| formula | symmetry | system | lab value | functional | remark | result |
|---|---|---|---|---|---|---|
| Al3As2Sb | P3m1 | Be(Al) center (next to 4 As), doped with 8.33% beryllium | - | PBE | - | lattice constant a 4.108 Å; lattice constant c 10.26 Å; mean distance from the doped site to its 4 nearest neighbours 2.340 Å; change in volume per atom -2.710 % |
| SnSi2N4 | Pm | - | - | r2SCAN | - | highest zone-centre vibration of the computed cell 1017 cm⁻¹ |
| InGaAl2N4 | Cm | (010) surface plane, 6.5 Å thick film | - | PBE0@PBE | - | computed band gap 3.38 eV |
| CsGeBr2I | Pm | neutral Br(i) center, 30-atom host supercell, chemical potentials taken from the elemental phases | - | PBEsol | - | defect formation energy -0.29 eV |
| Cu2TlSe2 | I4/mmm | (100) surface plane, 3.8 Å thick film | - | PBEsol | - | work function 4.91 eV |
| FeNi4 | C2/m | (100) surface, 10.8 Å film | FeNi4 (Fm-3m): work function = 5 eV | optB88-vdW | - | work function 4.77 eV |
| GaB5N5P | P3m1 | neutral B vacancy (site 1 of 5), 48-atom cell, from the pure elements | - | PBE | - | defect formation energy -0.11 eV |
| wurtzite aluminum nitride | - | (10-10) surface plane, 5.4 Å thick film | AlN (wurtzite, P63mc): electron affinity = 1.9 eV (298 K) | PBEsol | - | electron affinity 3.19 eV |
| InGaNSb | R3m | (11-20) surface plane, 7.8 Å thick film | - | PBEsol | - | electron affinity 4.37 eV |
| Nb3HfO8 | Immm | - | - | SevenNet-0 (machine-learned potential) | - | energy of formation -2.71 eV per atom |
| HfGeO4 (hafnium germanate) | I41/a | neutral Va(Hf) center, periodic cell with 24 atoms | - | PBE | - | net spin moment of the cell 4 μB; largest spin moment on one atom 0.669 μB |
| LaY3P4 | I4/mmm | neutral La(Y) center (site 1 of 2), 32-atom host supercell, chemical potentials taken from the elemental phases | - | PET-MAD-S 1.6 (machine-learned potential) | - | defect formation energy 0.17 eV |
| Pb4S3Te | C2/m | (100) surface, 14.2 Å film | - | PBE | - | surface energy 0.33 J/m² |
| rock-salt tin selenide | Fm-3m | - | SnSe (Pnma): formation enthalpy = -89.96 kJ/mol | RPBE | - | energy of formation -0.44 eV per atom |
| WSiC2 | P63mc | In(Si) center, substituted fraction x = 1/8 | - | PBE | - | density of states within about 0.4 eV of the Fermi level 0.375 states/eV per atom |
| rock-salt silver chloride | Fm-3m | (001) surface plane, 22.2 Å thick film | AgCl (Fm-3m): ionisation energy = 6 eV (photoemission threshold) | LDA | - | ionization potential 5.73 eV |
| ScInSb2Te6 | - | neutral Va(Te) center (site 6 of 6) in a sheet, periodic cell with 20 atoms | - | PBEsol | - | height between the outermost atoms 7.121 Å; mean outward shift of the defect site's first shell of neighbours -0.085 Å; largest shift of a host atom 0.246 Å |
| Mg3Zn2O5 | R-3m | neutral Va(Zn) center, 40-atom host supercell, chemical potentials taken from the elemental phases | - | PBE | doubtful: it includes the strain energy of another functional's geometry | defect formation energy 4.97 eV |
| MgZnAl4O8 | P1 | Sn(Al) center (site 4 of 4), substituted fraction x = 1/8 | - | r2SCAN | doubtful: it includes the strain energy of another functional's geometry | substitution energy 5.18 eV |
| ReWS3Se | P3m1 | - | - | PBE | doubtful: the average over energy may be far from the value at the Fermi level itself, and can even change the other way | density of states within about 0.4 eV of the Fermi level 0.467 states/eV per atom |
| Cd2SeTe | P3m1 | (11-20) surface, 6.7 Å film | - | SCAN | - | computed smallest direct gap 1.987 eV |
| Ga4Te2SeS | P3m1 | Si(Ga) center (site 4 of 4), substituted fraction x = 1/16 | - | PBE+D3(BJ) | - | substitution energy 1.26 eV |
| Pt3Te2 | I4/mmm | - | - | rev-vdW-DF2 | - | density of states within about 0.2 eV of the Fermi level 0.394 states/eV per atom |
| MgSiO3 (magnesium metasilicate) | C2/m | (100) surface plane, 15.5 Å thick film | - | PBEsol | - | ionization potential 6.55 eV |